Simulation summary

Compound, Space group, Case, Method, Remark, Result, experimental value
TiWNiAl, "F-43m, #216", -, PET-OMat-S (machine-learned potential), -, volume 14.5 Å³/atom, -
CdO, "Fm-3m, #225", "ε_biax = +2.4% in the (001) plane, all other strains zero", PET-OMat-S (machine-learned potential), without LO-TO splitting, top optical phonon 234 cm-1, "unstrained CdO (rocksalt, Fm-3m): highest zone-centre phonon 262 cm⁻¹ (infrared measurements)"
Li4AgAu3S4, "C2/m, #12", -, r2SCAN, -, mean distance from Ag to its 2 nearest neighbours 2.401 Å; mean distance from Au to its 2 nearest neighbours 2.334 Å, -
CaMg5Se6, "C2/m, #12", -, r2SCAN, -, shortest distance from Ca to its first shell of neighbours 2.871 Å; longest distance from Ca to its first shell of neighbours 2.882 Å, -
K2CaHfS4, "P2/m, #10", -, BEEF-vdW, -, hole mass (harmonic mean over directions) 0.630 m_e; shear modulus (Hill average) 28.35 GPa; Young's modulus (Hill average) 69.74 GPa; Poisson's ratio (Hill average) 0.230; longitudinal speed of sound in a polycrystal 4.811 km/s, -
Ba3Al2MoO9, "P-3m1, #164", -, r2SCAN, without LO-TO splitting, top optical phonon 746 cm-1, -
CaNiGeSi2, I4mm, -, PET-OMat-S (machine-learned potential), -, shear modulus (Hill average) 39.76 GPa; Young's modulus (Hill average) 103.7 GPa; elastic constant C11 117.0 GPa; elastic constant C12 68.69 GPa; elastic constant C13 65.33 GPa; elastic constant C33 166.0 GPa, -
CdZn5S4Se2, "P3m1, #156", +3.38% shear deformation between [11-20] and [1-100], PET-MAD-S 1.6 (machine-learned potential), without LO-TO splitting, top optical phonon 334 cm-1, -
SrYSi, "I4/mmm, #139", -, LDA, doubtful: it includes the strain energy of another functional's geometry, energy of formation -0.47 eV/atom, -
NbTi3Si4, Pm, -, r2SCAN, -, calculated band gap 0.00 eV, -
ScYN2, "P-3m1, #164", -, r2SCAN, -, elastic Debye temperature 727.5 K, -
ordered SiSbTe0.5Se2.5, "P1, #1", at 3 gigapascals, M06-SX, -, calculated band gap 1.03 eV, -
BeZn3Te4, "P-43m, #215", -, r2SCAN+D3(BJ)-ATM, -, calculated band gap 2.31 eV, -
PdSe2Br2Cl4, "P-1, #2", at 2 gigapascals, r2SCAN+rVV10, -, calculated smallest direct gap 1.738 eV, -
ordered Ga0.8Al0.2Sb, "R3m, #160", -, PBEsol, -, energy of formation -0.12 eV/atom, -
Zn2GeO4, I-42m, on the lattice of Zn2SiO4, r2SCAN, without LO-TO splitting, top optical phonon 778 cm-1, unstrained Zn2GeO4 (R-3): highest zone-centre phonon 802 cm⁻¹ (micro-Raman)
BaPdO3, "P6_3mc, #186", "+2.4% uniaxial deformation along [11-20], cell otherwise fixed", BLYP, -, calculated band gap 1.46 eV, -
LiTlGeF6, "P312, #149", -, PBEsol, -, lowest optical phonon at the zone centre (negative if imaginary) 49.64 cm⁻¹; mean electronic relative permittivity 2.333; long-wavelength refractive index (mean over directions) 1.527; birefringence (extraordinary less ordinary index) 0.043, -
SrP4, P21/c, -, HSE06, -, calculated band gap 0.91 eV, -
Ag3InSnBi, R3, -, r2SCAN, -, energy of formation 0.12 eV/atom, -
GaScIn2N4, Cm, -1% biaxial strain in the (100) plane, PBEsol, -, volume 11.3 Å³/atom, -
LaIr3Cu2, "P6/mmm, #191", -, optB88-vdW, -, density of states within about 0.2 eV of the Fermi level 0.802 states/eV per atom, -
ordered AgCl0.75Br0.25, "I-42m, #121", -, MACE-MPA-0 (machine-learned potential), -, elastic constant C44 6.09 GPa; Poisson's ratio (Hill average) 0.452, -
Ga2AlP2As, "Cm, #8", -, optB88-vdW, doubtful: it includes the strain energy of another functional's geometry, energy of formation -0.49 eV/atom, -
InSeO3F, "P2_1/m, #11", -, SevenNet-l3i5 (machine-learned potential), doubtful: the cell is unstable against strain in DFT, shear modulus (Hill average) 20.32 GPa; Young's modulus (Hill average) 55.55 GPa; Poisson's ratio (Hill average) 0.367; longitudinal speed of sound in a polycrystal 4.598 km/s; transverse speed of sound in a polycrystal 2.107 km/s; elastic Debye temperature 281.9 K, -
SrCoO6Br, "P312, #149", at the lattice parameters of SrCoO6I, PET-OMat-S (machine-learned potential), -, lowest optical phonon at the zone centre (negative if imaginary) 103.6 cm⁻¹, -
In2BiSbTe4, "P2/m, #10", -, SOGGA, -, energy of formation -0.19 eV/atom, -
InSiS3, P-31m, -, LDA, doubtful: it includes the strain energy of another functional's geometry, energy of formation -0.69 eV/atom, -
V2Pd5Rh, I4/mmm, -, SevenNet-l3i5 (machine-learned potential), -, energy of formation -0.23 eV/atom, -
AgCo2BO4, "I-42m, #121", -, r2SCAN, not the ground state, density 6.037 g/cm³; mean distance to the nearest neighbour 1.713 Å; lattice constant a 4.716 Å; lattice constant c 7.433 Å; mean distance from the Co site to its 4 nearest neighbours 1.991 Å, -
Bi3SbSe2Te4, "R3m, #160", "+1.5% uniaxial deformation along [1-100], cell otherwise fixed", rVV10, -, "energy relative to the unstrained cell 1.667 meV/atom; uniaxial stress, positive in tension 1.050 GPa", -
Pt3S4Se2, "P3m1, #156", -, rev-vdW-DF2, -, volume 19.2 Å³/atom, -